| Compound | Space group | System | Method | Remark | Result | lab value |
|---|---|---|---|---|---|---|
| monoclinic indium germanate | - | - | DFT-LDA | - | volume 12.8 Å³ per atom | volume 12.73 Å³/atom (300 K, diffraction) |
| NaO | P63/mmc | - | r2SCAN+rVV10 | doubtful: it includes the strain energy of another functional's geometry | energy relative to the P-62m structure 761.9 meV/atom | - |
| ordered Sn0.1Si0.4Ge0.5 | Cm, monoclinic | - | PET-OMat-S (machine-learned potential) | without LO-TO splitting | highest zone-center phonon frequency 452 cm⁻¹ | - |
| HfTi2O5 | Cm, monoclinic | ε_biax = +1.2% in the (001) plane | MACE-MPA-0 (machine-learned potential) | - | energy relative to the unstrained cell 1.654 meV/atom; mean in-plane stress, positive in tension 1.795 GPa | - |
| Ge4ScBi3Te10 | Pm | +1.5% biaxial strain in the (001) plane | r2SCANh | doubtful: the step to a band edge, which was taken from another method's bands, may not hold here | calculated band gap 1.07 eV | - |
| TiPbSr2O6 | P4mm, tetragonal | - | SevenNet-l3i5 (machine-learned potential) | - | volume 15.1 Å³ per atom | - |
| K5NaS3 | P-62m | - | PET-MAD-S 1.6+D3(BJ) (machine-learned potential) | - | volume 31.0 Å³ per atom | - |
| ordered In0.5Al0.5P0.5Sb0.5 | P3m1, trigonal | lattice fixed to that of InAlAsSb | DFT (PBEsol) | - | calculated band gap 0.00 eV | - |
| Pd3Co3Mn2 | P-4m2, tetragonal | - | MACE-MPA-0 (machine-learned potential) | - | volume 13.5 Å³ per atom | - |
| ordered Sn0.5Ge0.5S1.75Se0.25 | P3m1, trigonal | - | PET-OMat-S+D3(BJ) (machine-learned potential) | - | elastic constant C44 8.29 GPa | - |
| FeMnTe2 | P-3m1, trigonal | [0001] axis strained uniaxially by -1% | DFT (PBE) | doubtful | density of states within about 0.2 eV of the Fermi level 0.472 states/eV per atom; spin polarisation near the Fermi level 40.21 % | - |
| GeBi2Te4 | I-4m2, tetragonal | - | DFT (PBE) | - | formation energy -0.06 eV per atom | GeBi2Te4 (alloy, R-3m): formation enthalpy -114 kJ/mol, or -0.1688 eV/atom (quantitative DTA) |
| NiPdGe2 | Pmn21, orthorhombic | shear strain of +3.6% between the [100] and [001] directions | DFT (PBEsol) | - | mean distance to the nearest neighbour 2.398 Å; shortest distance from Pd to its first shell of neighbours 2.398 Å; longest distance from Pd to its first shell of neighbours 2.919 Å | - |
| Au3Sn | I4/mmm, tetragonal | - | PET-OMat-S (machine-learned potential) | - | lowest optical phonon at the zone centre (negative if imaginary) 47.86 cm⁻¹ | - |
| zincblende aluminum arsenide | - | ε_biax = -0.5% in the (001) plane | GFN1-xTB (tight binding) | - | energy relative to the unstrained cell 0.248 meV/atom; mean in-plane stress, positive in tension -0.383 GPa | - |
| Nd6Ni13Al4 | Im-3m | - | DFT (PBE) | - | formation energy -0.44 eV per atom | - |
| LaTiSi2 | Pmn21 | +1% biaxial strain in the (001) plane | DFT-LDA | - | volume 19.0 Å³ per atom | - |
| TiSnBa2O6 | Amm2, orthorhombic | [001] axis strained uniaxially by +1.5% | DFT (PBEsol) | - | volume 13.6 Å³ per atom | - |
| thorium diantimonide | P4/nmm, tetragonal | ε_biax = +1.5% in the (110) plane | DFT (PBEsol) | without LO-TO splitting | highest zone-center phonon frequency 147 cm⁻¹ | - |
| HfTi3O8 | C2/m | -1.6% uniaxial strain along [001] | GFN1-xTB (tight binding) | - | hole mass (harmonic mean over directions) 0.793 m_e; energy relative to the unstrained cell 0.968 meV/atom; uniaxial stress, positive in tension -1.941 GPa | - |
| NiPdPtCo | Cmmm, orthorhombic | [001] axis strained uniaxially by +1% | DFT (PBE) | - | volume 13.5 Å³ per atom | - |
| Sr3AsSb | Pm-3m | at 2 GPa | PBEsol+D3(BJ) | - | calculated smallest direct gap 0.309 eV | - |
| Sn2BrI3 | P3m1 | - | PBE+D3(BJ) | without LO-TO splitting | highest zone-center phonon frequency 153 cm⁻¹ | - |
| ordered AlP0.75As0.25 | Amm2, orthorhombic | lattice fixed to that of Ga4P3As | GFN1-xTB (tight binding) | - | bulk modulus 51 GPa | - |
| PbGe3O8 | Cmmm, orthorhombic | - | DFT (PBE) | without LO-TO splitting | highest zone-center phonon frequency 744 cm⁻¹ | - |
| Mn2HgO4 | C2/c, monoclinic | - | DFT (PBE) | - | mean distance from the Hg site to its 4 nearest neighbours 2.249 Å | - |
| ordered Hf0.5Ti0.5Ge0.5Si1.5 | C2, monoclinic | (010) plane strained biaxially by -2.4%, remaining dimensions unchanged | DFT (PBE) | - | mean distance to the nearest neighbour 2.558 Å; shortest distance from Ge to its first shell of neighbours 2.552 Å; longest distance from Ge to its first shell of neighbours 3.311 Å | - |
| AgW | Cmme, orthorhombic | - | DFT (PBEsol) | doubtful: it includes the strain energy of another functional's geometry | formation energy 0.33 eV per atom | - |
| TiVO4 | P21/c | -0.5% biaxial strain in the (001) plane | DFT (PBEsol) | - | density of states within about 0.4 eV of the Fermi level 0.447 states/eV per atom; spin polarisation near the Fermi level 77.12 %; largest spin moment on one atom 0.907 μB; energy relative to the unstrained cell 0.752 meV/atom; mean in-plane stress, positive in tension -2.050 GPa | - |
| Ge5C | I-4m2 | - | DFT-LDA | - | density of states within about 0.2 eV of the Fermi level 0.105 states/eV per atom | - |
| IrRh2Co9 | P-62m | +0.75% biaxial strain in the (0001) plane | DFT-LDA | - | calculated band gap 0.00 eV | - |
| V3TiO8 | P2/m, monoclinic | ε_biax = -0.75% in the (001) plane | revPBE | - | density of states within about 0.4 eV of the Fermi level 0.418 states/eV per atom; spin polarisation near the Fermi level 91.61 %; largest spin moment on one atom 1.140 μB | - |